crystal	space group	system	method	remark	result	experimental value
NbSbO4	Pna21	-	r2SCAN+rVV10	-	volume 13.4 Å³/atom	volume 13.47 Å³/atom (diffraction)
hexagonal AsBeSc	P6̄m2, #187	-	r2SCAN+rVV10	-	ΔEf -0.86 eV atom⁻¹	-
orthorhombic AlIr₂O₆	Pbcn, #60	-	DFT (r2SCAN)	-	computed energy band gap 0.00 eV	-
hexagonal ordered Sn₀.₅Si₀.₅	P6₃mc, #186	(101̄1)-oriented surface	DFT (r2SCAN)	may be polar	surface formation energy 1.08 J/m^2	-
Ba2ReH7	Fmm2	-	DFT (r2SCAN)	-	ΔEf -0.51 eV atom⁻¹	-
Hg2SnSe4	P212121	-	r2SCAN+rVV10	-	computed Kane energy parameter of the lowest vertical band-to-band transition 1.64 eV; computed energy of the absorption threshold above the fundamental gap 0.26 eV	-
NbSe2	P63/mmc	-	DFT-PBEsol	-	ΔEf -0.89 eV atom⁻¹	-
LaRhS3	Pnma	-	r2SCAN+rVV10	-	ΔEf -1.59 eV atom⁻¹	-